Simulation summary

Calculations on TaCaO3 (Pm-3m) with SevenNet-l3i5 (machine-learned potential) yield a volume of 13 Å³/atom.

Calculations on SnZrS3Se (P3m1) with GW (G0W0@PBE) yield a calculated E_g^dir of 1.968 eV.

Calculations on SnSiO4 (C2) (constrained to the GeSiO4 lattice) with PBE0 yield a calculated E_g^dir of 5.084 eV.

With DFT (PBE), we obtain for Al2YLaO6 (P4/mmm) (shear strain of +0.75% between the [110] and [001] directions) an electron band mass of 0.52 m_e.

With DFT (PBE), we obtain for Ni3FeB4 (Pm) (shear strain of +5.4% between the [010] and [001] directions) an electronic DOS g(E_F) of 0.424 states/eV per atom, an electron spin polarization in an energy window around E_F of -9.08 % and a highest spin magnetic moment among all atomic sites of 0.747 μ_B.

Calculations on Mg3Se2S (Cmc2_1) with DFT (PBEsol) yield an a-axis length of 12.47 angstrom, a unit-cell edge length b of 7.192 angstrom, a c of 6.653 angstrom, a crystal density of 2.926 g/cm³, a mean distance to the closest neighbouring atom of 2.488 angstrom and a min. S–1NN distance of 2.449 angstrom.

Calculations on Zr2SrBaO6 (Amm2) with SevenNet-0 (machine-learned potential) yield a volume of 15 Å³/atom.

With GLLB-SC, we obtain for PbGe3Si2N8 (Pm) (remark: doubtful) a directional harmonic mean hole mass ⟨1/m_h*⟩⁻¹ of 2.036 m_e.

Calculations on Bi (C2/m) with DFT (r2SCAN) yield a density of states N(E) averaged over approximately E_F ± 0.4 eV of 0.514 states/eV per atom.

Calculations on CrW2S6O3 (Cmmm) with DFT (PBE) yield a net spin moment of 0.2 μB per atom.

With optB88-vdW, we obtain for rock-salt hafnium(III) nitride a volume of 12 Å³/atom. When it is measured, the volume is 11.53 Å³/atom (diffraction).

With HSE06@PBE, we obtain for AlB7N8 (Cm) (pressurized to 1 GPa) a calculated E_g^dir of 3.671 eV.

Calculations on ZnCdSSe (P3m1) (pressurized to 4 GPa) with LAK yield a volume of 24 Å³/atom.

With PET-OMAD-S (machine-learned potential), we obtain for CdYRbN2 (P222) (under biaxial strain of -2.4% in the (100) plane) a volume of 23 Å³/atom.

Calculations on SnSi4C5 (P3m1) with DFT (PBEsol) yield a directional harmonic mean hole mass ⟨1/m_h*⟩⁻¹ of 0.600 m_e, a G_H of 152.2 GPa, a Young's modulus E in the Hill approximation of 363.3 GPa, a C11 of 422.2 GPa and a C12 of 99.27 GPa.

With HSE06@PBE, we obtain for m-hafnium(IV) oxide a calculated E_g^dir of 5.990 eV. Experiment gives it a smallest direct gap of 5.61 eV (monoclinic, powder, 300 K, diffuse reflectance).